First-principles data

crystal; space group; theory; result; lab value
AuCsTe2; P4/mbm, tetragonal; hybrid DFT (HSE06); computed minimum direct band gap 1.76 eV; -
C14 Ni3SiTa2; -; DFT-PBE; "crystallographic density Dx 11.99 g cm⁻³; energy relative to competing phases 42 meV per atom; crystal binding energy relative to isolated atoms 6.32 eV per atom; total DOS at the Fermi energy 1.35 per eV per atom"; -
hexagonal strontium monoaluminate; P6_322, hexagonal; DFT-PBE; ΔHf -2.99 eV per atom; SrAl2O4 (α, P21): formation enthalpy = -2338.9 kJ/mol (298 K)
H2MnO4Sn; Pc, monoclinic; hybrid DFT (HSE06); computed band gap 2.57 eV; -
Mn7O12; C2/m, monoclinic; r2SCAN+U; cell volume per atom 11.2 Å^3/atom; -
K2GaF5; I4mm; r2SCAN+rVV10; total magnetic moment per atom 0.00 μB/atom; -
silicon dioxide; I-4m2, tetragonal; DFT (r2SCAN); "B 70 GPa; modulus of rigidity 35 GPa; Young's modulus 89 GPa"; "SiO2 (amorphous, fused silica): shear modulus = 31.2 GPa (listed as c44 of the isotropic solid); SiO2 (amorphous, silica glass): Young's modulus = 69 GPa (fibre); SiO2 (rutile type, P42/mnm): bulk modulus = 313 GPa (single crystal, single-crystal XRD compression)"
CrKLaO6Ru; F-43m, cubic; DFT (r2SCAN); total magnetic moment per atom 0.00 μB/atom; -
BiLuSe3; Fddd, orthorhombic; hybrid DFT (HSE06); computed minimum direct band gap 1.79 eV; -
FeRuO(PO4); C2/c; r2SCAN+U; total magnetic moment per atom 0.00 μB/atom; -
As3CsMgMn3; Pma2, orthorhombic; r2SCAN+rVV10; cell volume per atom 24.0 Å^3/atom; -
MnSeS; F-43m; r2SCAN+rVV10; total magnetic moment per atom 0.00 μB/atom; -
LiBO2; Cc; PBE0; PBE0 band gap 10.91 eV; LiBO2 (P21/c): optical gap = 7.56 eV (vacuum-UV transmission cutoff)
I2KTl; R-3m, rhombohedral; DFT (r2SCAN); ΔHf -1.23 eV per atom; -
NaPtRbSe2; Cmc2_1, orthorhombic; r2SCAN+rVV10; total magnetic moment per atom 0.00 μB/atom; -
cadmium(II) chloride; R-3m, rhombohedral; hybrid DFT (HSE06); computed band gap 4.85 eV; band gap = 6.4 eV (single crystal, near-normal-incidence reflectance)
As2Co2Y; I4/mmm, tetragonal; DFT (r2SCAN); total magnetic moment per atom 0.34 μB/atom; -
AlAuPd2; P4/mmm, tetragonal; DFT (r2SCAN); "crystallographic density Dx 11.99 g cm⁻³; energy relative to competing phases -6 meV per atom; crystal binding energy relative to isolated atoms 4.44 eV per atom; total DOS at the Fermi energy 0.30 per eV per atom"; -
lanthanum orthoferrite; P31c, trigonal; r2SCAN+U; ΔHf -2.75 eV per atom; LaFeO3 (Pnma): formation enthalpy = -1374 kJ/mol (298 K)
As2BaOTi2; P4/mmm, tetragonal; DFT-PBE; cell volume per atom 20.2 Å^3/atom; -
bismuth chromite; R3c, rhombohedral; r2SCAN+U; "crystallographic density Dx 8.58 g cm⁻³; energy relative to competing phases 18 meV per atom"; BiCrO3 (perovskite, C2/c): density = 8.715 g/cm³ (from unit-cell volume)
CsNa2Pb2F7; I4/mmm; DFT (r2SCAN); ΔHf -2.69 eV per atom; -
BrFe3O6Pb2; P-1, triclinic; r2SCAN+U; "crystallographic density Dx 6.02 g cm⁻³; energy relative to competing phases 91 meV per atom"; -
MnNiSe2; R3m, rhombohedral; DFT (r2SCAN); cell volume per atom 18.1 Å^3/atom; -
CuMn2Sb2; P-6m2, hexagonal; r2SCAN+rVV10; "crystallographic density Dx 7.25 g cm⁻³; energy relative to competing phases 144 meV per atom; crystal binding energy relative to isolated atoms 3.38 eV per atom; total DOS at the Fermi energy 0.41 per eV per atom"; -
GdScO3; Pnma; hybrid DFT (HSE06); computed minimum direct band gap 6.19 eV; -
CsMnAu5Zn2; P1; DFT (r2SCAN); ΔHf -0.25 eV per atom; -
B2HoIr; Pnma, orthorhombic; DFT-PBE; ΔHf -0.75 eV per atom; -
AsCsNiO4; R-3, rhombohedral; r2SCAN+U; cell volume per atom 16.5 Å^3/atom; -
Ba3Ga3Al2Si; P-6m2; DFT (r2SCAN); total magnetic moment per atom 0.00 μB/atom; -
Dy5Tl4; P6_3/mcm, hexagonal; DFT-PBE; "crystallographic density Dx 10.69 g cm⁻³; energy relative to competing phases -3 meV per atom; total DOS at the Fermi energy 0.79 per eV per atom"; -
LaWN3; R3c; DFT (r2SCAN); ΔHf -1.22 eV per atom; -